DFT results

| Crystal | Symmetry | Theory | Volume [Å³/atom] | observed |
|---|---|---|---|---|
| LiGeTe2 | P-1 | r²SCAN | 29 | - |
| corundum-type Mg4Ta2O9 | - | r²SCAN | 11 | volume = 10.82 Å³/atom (diffraction) |
| Sr2CaWO6 | I4/m | HSE06 | 14 | Sr2CaWO6 (P21/c): volume = 13.84 Å³/atom (293 K, diffraction) |
| LaSi (lanthanum silicide) | Cmcm | r²SCAN | 26 | LaSi (Pnma): volume = 25.16 Å³/atom (diffraction) |
| Cr2TcSe4 (chromium technetium selenide) | C2/m | r²SCAN+rVV10 | 19 | - |
| Cs3BAs2 | C2/c | r²SCAN | 36 | - |
| Sr11CaCo6Si12O42 | P1 | r²SCAN+U | 14 | - |
| tetragonal CrB | - | r²SCAN | 8 | CrB (Cmcm): volume = 8.50 Å³/atom (diffraction) |
| RbW2O6 (rubidium tungsten oxide) | R3m | r²SCAN | 15 | - |
| Ga7Al(BF4)8 | I-42m | r²SCAN | 15 | - |
| double perovskite Ba2LuSbO6 | - | HSE06 | 15 | - |
| B2 ScZn | Pm-3m | r²SCAN | 18 | volume = 18.80 Å³/atom (diffraction) |